With rSCAN, we obtain for HgPbSe₂ [R3̄m] a V/N of 26.5 Å³/atom.

Calculations on ordered Sc₀.₅In₀.₅N [R3m] with PET-OMat-S+D3(BJ) (machine-learned potential) yield a V/N of 15.0 Å³/atom.

Calculations on ordered Mg₀.₅Zn₀.₅O [R3̄m] (uniaxially strained by -2.4% along [11̄00]) with rev-vdW-DF2 yield a V/N of 9.8 Å³/atom.

With LDA, we obtain for Pb2HfZrO6 [P4/mmm] (at 16 GPa) a V/N of 12.8 Å³/atom.

With vdW-DF-cx, we obtain for InN (uniaxially strained by +1.5% along [11̄00]) a V/N of 15.7 Å³/atom. In the lab, unstrained InN (P63mc) shows a volume of 15.39 Å³/atom (diffraction).

Calculations on Zn2PtGa [F-43m] with LDA yield a V/N of 13.9 Å³/atom.

Calculations on ZrTaCN [P3m1] (uniaxially strained by +1.2% along [11̄00]) with GGA-PBE yield a V/N of 12.0 Å³/atom.

With GGA-PBE, we obtain for SrTiO2Se [Pmm2] a V/N of 18.4 Å³/atom.